rhombohedral HfSiC2 (R3m) / r2SCAN / a-axis lattice constant: 3.299 Å / lattice parameter c: 16.68 Å / mass density: 7.308 g/cc / avg. NN distance rNN: 1.965 Å
tetragonal Rh4Ni (I4/m), pressurized to 2.5 GPa / r2SCAN / a-axis lattice constant: 5.908 Å / lattice parameter c: 3.730 Å / mass density: 12.00 g/cc / avg. NN distance rNN: 2.623 Å / shortest Ni–neighbor distance in the first coordination shell: 2.634 Å / largest Ni–ligand distance in the first coordination shell: 2.639 Å
tetragonal SrHN (I4mm) / HSE06 / a-axis lattice constant: 3.785 Å / lattice parameter c: 6.006 Å / mass density: 3.962 g/cc / avg. NN distance rNN: 1.499 Å
HfTi2N (Cmmm) / r2SCAN / a-axis lattice constant: 4.601 Å / b-axis lattice constant: 8.459 Å / lattice parameter c: 3.047 Å / mass density: 8.072 g/cc / avg. NN distance rNN: 2.110 Å
orthorhombic MoPt3 (Pmmn), under biaxial strain of +0.8% in the (100) plane / r2SCAN / a-axis lattice constant: 4.538 Å / b-axis lattice constant: 5.525 Å / lattice parameter c: 4.894 Å / mass density: 18.44 g/cc / avg. NN distance rNN: 2.734 Å / shortest Pt–neighbor distance in the first coordination shell: 2.724 Å
orthorhombic MoPt2 (Immm), uniaxially strained by -1.5% along [100] / r2SCAN / a-axis lattice constant: 2.718 Å / b-axis lattice constant: 3.985 Å / lattice parameter c: 8.310 Å / mass density: 17.93 g/cc / avg. NN distance rNN: 2.717 Å / shortest Mo–neighbor distance in the first coordination shell: 2.718 Å [observed: MoPt2 (Immm): a = 2.748, b = 3.915, c = 8.238 Å (diffraction, on the paper's own axes)]
trigonal Mo3S3Se2Te (P3m1) / r2SCAN+D3(BJ) / a-axis lattice constant: 3.273 Å / lattice parameter c: 19.25 Å / mass density: 6.227 g/cc / avg. NN distance rNN: 2.482 Å / shortest S–neighbor distance in the first coordination shell: 2.406 Å / largest S–ligand distance in the first coordination shell: 2.427 Å
tetragonal Y2CuZnAs2O2 (P-4m2), under biaxial strain of +0.8% in the (110) plane / r2SCAN / a-axis lattice constant: 3.869 Å / lattice parameter c: 9.074 Å / mass density: 5.973 g/cc / avg. NN distance rNN: 2.369 Å / shortest As–neighbor distance in the first coordination shell: 2.505 Å / largest As–ligand distance in the first coordination shell: 2.505 Å
Zr2ZnIn (Pmmm) / r2SCAN / a-axis lattice constant: 3.131 Å / b-axis lattice constant: 4.133 Å / lattice parameter c: 6.236 Å / mass density: 7.462 g/cc / avg. NN distance rNN: 3.001 Å
tetragonal Ga2GeTe (I-42d), under biaxial strain of +2% in the (001) plane / r2SCAN / a-axis lattice constant: 6.081 Å / lattice parameter c: 11.73 Å / mass density: 5.200 g/cc / avg. NN distance rNN: 2.533 Å / shortest Ga–neighbor distance in the first coordination shell: 2.454 Å / largest Ga–ligand distance in the first coordination shell: 2.770 Å
triclinic Se5S3 (P1) / HSE06+D3 / a-axis lattice constant: 5.557 Å / b-axis lattice constant: 7.174 Å / lattice parameter c: 7.143 Å / mass density: 3.365 g/cc / avg. NN distance rNN: 2.164 Å / shortest S–neighbor distance in the first coordination shell: 2.139 Å
tetragonal AgBiF4 (I4_1/amd) / r2SCAN / a-axis lattice constant: 5.708 Å / lattice parameter c: 11.15 Å / mass density: 7.183 g/cc / avg. NN distance rNN: 2.404 Å